K2SnF6 in Fm-3m by PET-OMat-S (machine-learned potential) => cell volume per atom 18.2 Å^3/atom
MgAgSb in F$\bar{4}$3m by GGA-PBEsol => cell volume per atom 22.6 Å^3/atom; vs measured: MgAgSb (I-4c2): volume = 22.27 Å³/atom (diffraction)
wurtzite CdTe by PET-OMat-S (machine-learned potential) => cell volume per atom 36.4 Å^3/atom; vs measured: CdTe (F-43m): volume = 34.01 Å³/atom (diffraction)
MgO, -1% biaxial strain in the (001) plane by rigid-ion Morse (force field) => cell volume per atom 9.4 Å^3/atom; vs measured: unstrained MgO (Fm-3m): volume = 9.34 Å³/atom (diffraction)
InGa$_2$PAs$_2$ in I$\bar{4}$m2 by r2SCAN meta-GGA => cell volume per atom 23.7 Å^3/atom
AlWC$_2$ in P$\bar{6}$m2 by GGA-PBE => cell volume per atom 11.7 Å^3/atom
rock-salt ScS in Fm-3m by r2SCAN meta-GGA => cell volume per atom 17.7 Å^3/atom; vs measured: volume = 17.23 Å³/atom (diffraction)
Pt$_2$Ga$_3$ in P$\bar{3}$m1 by LAK => cell volume per atom 16.9 Å^3/atom; vs measured: volume = 15.95 Å³/atom (diffraction)